Calculated properties

Task: estimate the revPBE result for Bi4O3(BO3)2 (space group P21/c).
Answer: unit cell dimension a 11.432 angstrom, length of lattice vector b 6.811 angstrom, lattice parameter c 11.391 angstrom and lattice angle β 90.16 degrees

In the lab, Ba3Dy2P4S16 (Pbcn) shows a = 19.112, b = 10.265, c = 12.602 Å (293 K, diffraction, on the paper's own axes).
Q: What does vdW-DF-cx give for Ba3Dy2P4S16 (space group Pbcn, orthorhombic)?
A: The unit cell dimension a is 18.926 angstrom, the length of lattice vector b is 10.178 angstrom and the lattice parameter c is 12.525 angstrom.

Measurements on ZnSiP2 (I-42d) find a = 5.4, c = 10.44 Å.
Task: estimate the optB86b-vdW result for chalcopyrite ZnSiP2 (space group I-42d).
Answer: unit cell dimension a 5.390 angstrom and lattice parameter c 10.497 angstrom

In the lab, Ba(N3)2 (P21/m) shows a = 5.448, b = 4.399, c = 9.613 Å (single crystal, single-crystal X-ray diffraction, on the paper's own axes).
Task: estimate the RPBE result for Ba(N3)2 (space group P21/m, monoclinic).
Answer: unit cell dimension a 5.620 angstrom, length of lattice vector b 4.508 angstrom, lattice parameter c 10.143 angstrom and lattice angle β 98.63 degrees